PbSnSTe (C2/m), +0.5% uniaxial strain along [010] by PBE → a-axis lattice constant 14.49 Å, unit cell dimension b 4.413 Å, cell parameter along the c axis 7.602 Å, density 6.737 g/cc, average nearest-neighbor distance ⟨d<sub>NN</sub>⟩ 3.015 Å, minimum distance from Sn to its nearest neighbors 2.901 Å
Sc<sub>2</sub>Sn<sub>2</sub>O<sub>7</sub> (Fd-3m), at 12 GPa by PBEsol → a-axis lattice constant 9.893 Å, density 6.028 g/cc, average nearest-neighbor distance ⟨d<sub>NN</sub>⟩ 2.043 Å, minimum distance from O to its nearest neighbors 2.005 Å, longest O–X distance (X = first-shell neighbor) 2.142 Å, relative volume change -5.553 %
Mg2Ni9O13 (C2/m) by PBE+U → a-axis lattice constant 9.763 Å, unit cell dimension b 2.916 Å, cell parameter along the c axis 16.24 Å, β angle of the conventional unit cell 99.30 degrees
V<sub>4</sub>Mn<sub>3</sub>Fe<sub>5</sub> (P6<sub>3</sub>/mmc) by PBE → a-axis lattice constant 4.600 Å, cell parameter along the c axis 15.27 Å
PtCo<sub>2</sub>NiB<sub>4</sub> (Pm), -1% biaxial strain in the (100) plane by r2SCAN → a-axis lattice constant 3.998 Å, unit cell dimension b 3.019 Å, cell parameter along the c axis 5.593 Å, density 10.21 g/cc, average nearest-neighbor distance ⟨d<sub>NN</sub>⟩ 1.959 Å, minimum distance from Ni to its nearest neighbors 2.080 Å
Hg<sub>2</sub>Zn<sub>4</sub>Se<sub>3</sub>Te<sub>3</sub> (P3m1) by PBEsol → a-axis lattice constant 4.233 Å, cell parameter along the c axis 21.00 Å, density 6.535 g/cc, average nearest-neighbor distance ⟨d<sub>NN</sub>⟩ 2.537 Å, minimum distance from Zn to its nearest neighbors 2.432 Å, longest Zn–X distance (X = first-shell neighbor) 2.631 Å
GeBi3SbTe7 (P3m1), +1.5% biaxial strain in the (0001) plane by rev-vdW-DF2 → a-axis lattice constant 4.433 Å, cell parameter along the c axis 23.46 Å, density 7.129 g/cc, average nearest-neighbor distance ⟨d<sub>NN</sub>⟩ 3.085 Å, minimum distance from Ge to its nearest neighbors 3.031 Å, longest Ge–X distance (X = first-shell neighbor) 3.043 Å
MnCoGe (P6<sub>3</sub>/mmc), -2% biaxial strain in the (0001) plane by PBEsol → a-axis lattice constant 3.942 Å, cell parameter along the c axis 5.076 Å, density 9.066 g/cc, average nearest-neighbor distance ⟨d<sub>NN</sub>⟩ 2.363 Å, minimum distance from Co to its nearest neighbors 2.276 Å, longest Co–X distance (X = first-shell neighbor) 2.606 Å; vs expt.: MnCoGe (hexagonal Ni2In-type, P63/mmc): a = 4.087, c = 5.316 Å (X-ray diffraction)
Li<sub>2</sub>RhGa (F-43m) by PBEsol → a-axis lattice constant 5.914 Å, density 5.988 g/cc, average nearest-neighbor distance ⟨d<sub>NN</sub>⟩ 2.561 Å, minimum distance from Li to its nearest neighbors 2.561 Å, longest Li–X distance (X = first-shell neighbor) 2.561 Å; vs expt.: a = 6.032 Å (diffraction)
GeSi<sub>2</sub>C<sub>3</sub> (P3m1) by PBE → a-axis lattice constant 3.148 Å, cell parameter along the c axis 7.971 Å, density 4.000 g/cc, average nearest-neighbor distance ⟨d<sub>NN</sub>⟩ 1.815 Å
Cd2HfZrO6 (R3) by PBE → a-axis lattice constant 5.640 Å, cell parameter along the c axis 14.84 Å, density 7.194 g/cc, average nearest-neighbor distance ⟨d<sub>NN</sub>⟩ 2.124 Å
Pb<sub>2</sub>HfTiO<sub>6</sub> (P4/mmm), at 2 GPa by PBE → a-axis lattice constant 4.077 Å, cell parameter along the c axis 8.055 Å, density 9.136 g/cc, average nearest-neighbor distance ⟨d<sub>NN</sub>⟩ 2.155 Å, minimum distance from O to its nearest neighbors 1.922 Å, longest O–X distance (X = first-shell neighbor) 2.106 Å
MgBi (P-6m2) by PBEsol → a-axis lattice constant 3.647 Å, cell parameter along the c axis 4.640 Å, density 7.248 g/cc, average nearest-neighbor distance ⟨d<sub>NN</sub>⟩ 3.133 Å, minimum distance from Bi to its nearest neighbors 3.133 Å, longest Bi–X distance (X = first-shell neighbor) 3.133 Å
MgGaAlO<sub>4</sub> (Imma), +2% biaxial strain in the (001) plane by PBE → a-axis lattice constant 5.949 Å, unit cell dimension b 6.031 Å, cell parameter along the c axis 8.140 Å, density 4.208 g/cc, average nearest-neighbor distance ⟨d<sub>NN</sub>⟩ 1.959 Å, minimum distance from Al to its nearest neighbors 1.921 Å
MgDy<sub>4</sub>Ni (F-43m) by PBE → a-axis lattice constant 13.58 Å; vs expt.: a = 13.551 Å (X-ray diffraction)
BaCaTi<sub>2</sub>O<sub>6</sub> (P4/mmm), -0.5% uniaxial strain along [110] by r2SCAN → a-axis lattice constant 3.923 Å, cell parameter along the c axis 7.857 Å, density 5.069 g/cc, average nearest-neighbor distance ⟨d<sub>NN</sub>⟩ 2.104 Å, minimum distance from Ba to its nearest neighbors 2.766 Å, longest Ba–X distance (X = first-shell neighbor) 2.853 Å